r²SCAN predicts that AgTiF6 (C2) has an average volume per atom of 14.2 A^3/atom. Measurements on AgTiF6 (P-1) find a volume of 14.10 Å³/atom (diffraction).
r²SCAN predicts that Pt<sub>2</sub>VGa (I4/mmm, tetragonal) has an average volume per atom of 14.6 A^3/atom.
GGA-PBE gives Li<sub>13</sub>Zn<sub>5</sub>Si<sub>2</sub> (R3m, rhombohedral) an average volume per atom of 15.0 A^3/atom.
GGA-PBE gives awaruite (FeNi<sub>3</sub>) an average volume per atom of 11.1 A^3/atom. When it is measured, the volume is 11.14 Å³/atom (diffraction).
r²SCAN gives LaPtIn<sub>4</sub> (Cmcm, orthorhombic) an average volume per atom of 24.1 A^3/atom.
r2SCAN+rVV10 gives BaNd<sub>2</sub>NiO<sub>5</sub> (Immm, orthorhombic) an average volume per atom of 14.6 A^3/atom. Experimentally, BaNd2NiO5 (Immm) has a volume of 14.70 Å³/atom (diffraction).
r2SCAN+rVV10 gives CsNaCoI<sub>4</sub> (I-4, tetragonal) an average volume per atom of 42.8 A^3/atom.
r2SCAN+U gives CoFe3O6 (P-1) an average volume per atom of 10.9 A^3/atom.
r²SCAN predicts that ThScMn<sub>4</sub> (Cmc2<sub>1</sub>, orthorhombic) has an average volume per atom of 18.8 A^3/atom.
r2SCAN+U predicts that Cr<sub>3</sub>F<sub>8</sub> (Pm, monoclinic) has an average volume per atom of 13.8 A^3/atom.
r²SCAN gives Hf<sub>2</sub>BeAl<sub>3</sub> (P6<sub>3</sub>/mmc, hexagonal) an average volume per atom of 16.1 A^3/atom.
r2SCAN+rVV10 gives Tl<sub>2</sub>SiAs<sub>2</sub> (C2/c, monoclinic) an average volume per atom of 25.9 A^3/atom.